We ran AM05 on half-Heusler FeNiSb (remark: not the ground state) and found that its formation energy from the elements is 0.04 eV atom⁻¹.

When Cd3S2Se (P3m1) is calculated with PBEsol, the volume per atom is 25.9 Å³/atom.

When SnGeSb4Te8 (Cm, #8) (biaxially strained by +2.4% in the (001) plane) is calculated with PBEsol, the energy relative to the unstrained structure is 8.874 meV per atom and the average in-plane normal stress (+ tensile, − compressive) is 1.735 GPa.

We ran HSE06@PBE on W2SSe3 (P-3m1, #164) and found that its computed lowest direct band-gap energy E_dir is 2.070 eV.

When Hf2CaBaO6 (P4/mmm, #123) is calculated with PBEsol, the electron effective mass m* is 0.48 m_e.

When Ni5PtFeMn (Immm, #71) (uniaxial strain ∥ [001]: +1%) is calculated with r2SCAN, the computed energy gap is 0.00 eV.

We ran HSE06@PBE on Al3GaN4 (Pm-3m) (at 12 GPa) and found that its computed lowest direct band-gap energy E_dir is 3.668 eV. When Al0.75Ga0.25N (alloy, wurtzite, P63mc) is measured, the band gap is 5.25 eV (film, 300 K, deep-UV photoluminescence).

When CuS2 (Pa-3) is calculated with r2SCAN, the near-Fermi-level density of states (DOS, window half-width ≈ 0.4 eV) is 0.498 states/eV per atom.

We ran LDA on Si3C (P-4m2, #115) (remark: without LO-TO splitting) and found that its highest Γ-point phonon frequency is 640 cm^-1.

When Cd4SSe2Te (Cm, #8) (uniaxial strain ∥ [010]: -1%) is calculated with Stillinger-Weber (force field), the volume per atom is 28.2 Å³/atom.

We ran HSE06@PBE on Al3GaAs4 (Pm, #6) (applied [001]–[100] shear of +2.25%) and found that its computed energy gap is 1.72 eV. In the lab, unstrained Ga0.25Al0.75As (alloy, F-43m) shows a band gap of 2.0 eV (300 K, indirect, Schottky barrier photoresponse).

When GeTi2C2Sn (P3m1, #156) is calculated with PBE, the near-Fermi-level density of states (DOS, window half-width ≈ 0.2 eV) is 0.456 states/eV per atom.

When MoWNb2S8 (P3m1, #156) (biaxially strained by +1% in the (0001) plane) is calculated with PBE+D3(BJ), the energy relative to the unstrained structure is 2.605 meV per atom and the average in-plane normal stress (+ tensile, − compressive) is 2.556 GPa.

When SnGe (Imm2, #44) (uniaxial strain ∥ [010]: +2%) is calculated with vdW-DF-cx, the near-Fermi-level density of states (DOS, window half-width ≈ 0.2 eV) is 0.104 states/eV per atom, the energy relative to the unstrained structure is 2.458 meV per atom and the stress along the uniaxial loading direction (positive for tension) is 1.307 GPa.

When a sheet of ReWS3Se is calculated with r2SCAN (remark: doubtful), the vacuum work function is 4.17 eV.

When selenium (Se) (C2/m, #12) is calculated with SCAN, the computed energy gap is 0.00 eV. In the lab, Se (P3121) shows a band gap of 1.74 eV.